Q: What does WC give for HfAgZn2 (Fm-3m)?
A: The density of states within about 0.2 eV of the Fermi level is 0.465 states/eV per atom and the mean Fermi velocity is 5.180 10⁵ m/s.

Task: estimate the LDA+U result for C10H10FeN4O10 (P-1).
Answer: largest spin moment on one atom 3.674 μB

Task: estimate the PBEsol result for V2TiSi2C5 (P3m1) (-0.5% (0001) biaxial strain).
Answer: energy relative to the unstrained cell 0.738 meV/atom and mean in-plane stress, positive in tension -2.034 GPa

Task: estimate the HSE06@PBE result for WSSe (Pm) (uniaxial strain ∥ [001]: +0.75%).
Answer: theoretical smallest direct gap 1.705 eV
In the lab, WSSe (alloy, P63/mmc) shows an optical gap of 1.77 eV (1 layer, micro-photoluminescence peak).

Q: What does PBEsol give for WV3O8 (P2/m) ([010]–[001] shear strain: +1.2%)?
A: The magnetic moment is 0.34 μB per atom.

Task: estimate the r2SCAN result for UPt4B (P6/mmm) (remark: doubtful: the cells may be in different spin or electronic states, so their differences needn't come from the stated change).
Answer: density of states within about 0.4 eV of the Fermi level 0.703 states/eV per atom, spin polarisation near the Fermi level 54.76 % and largest spin moment on one atom 2.340 μB

Task: estimate the PBEsol result for MnZn3S2Te2 (R-3m).
Answer: formation energy -0.27 eV per atom

Q: What does HSE06+D3 give for HfTiSnS6 (R-3) (under uniaxial strain of +2.25% in the [11-20] direction, other dimensions fixed)?
A: The mean distance to the nearest neighbour is 2.488 Å, the shortest distance from S to its first shell of neighbours is 2.419 Å and the longest distance from S to its first shell of neighbours is 2.591 Å.

Q: What does HSE06 give for Zr3SnN (Cmcm)?
A: The lowest optical phonon at the zone centre (negative if imaginary) is 101.0 cm⁻¹.

Task: estimate the GW (G₀W₀@PBE) result for MgCd2S3 (P3m1).
Answer: theoretical band gap 2.60 eV

Q: What does SevenNet-0 (machine-learned potential) give for CaZrN2 (R-3m) (lattice fixed to that of SrZrN2)?
A: The lowest optical phonon at the zone centre (negative if imaginary) is 45.97 cm⁻¹.

Q: What does HSE12s give for Pt3Fe3Cu2 (Cmmm)?
A: The density of states within about 0.2 eV of the Fermi level is 0.306 states/eV per atom, the spin polarisation near the Fermi level is -43.86 % and the largest spin moment on one atom is 3.652 μB.